Computed values

PBE run on Si2N2O in Cmc21, (010) surface, 11.1 Å film finished: calculated min. direct gap = 3.193 eV
HSE06@PBE run on RbLaO2 in R-3m, (11-20) slab, 5.6 Å thick finished: calculated min. direct gap = 2.686 eV
LAK run on matlockite-type bismuth oxide iodide finished: calculated min. direct gap = 2.382 eV; vs experiment: smallest direct gap 1.94 eV (298 K, optical absorption)
HSE06 run on magnesium germanium nitride in P3m1 finished: calculated min. direct gap = 1.362 eV; vs experiment: MgGeN2 (Pna21): band gap 4.28 eV (film, optical transmittance)
HSE06@PBE run on monoclinic silver(I) carbonate, (001) slab, 4.9 Å thick finished: calculated min. direct gap = 3.303 eV
B3LYP run on Cs2TiBrICl4 in I4mm, (100) slab, 7.4 Å thick finished: calculated min. direct gap = 3.045 eV
LDA run on CsPbBr3 in Pnma, (010) surface, 6.7 Å film finished: calculated min. direct gap = 3.286 eV
PBEsol run on CsRbPtCl6 in F-43m, (110) slab, 3.7 Å thick finished: calculated min. direct gap = 2.204 eV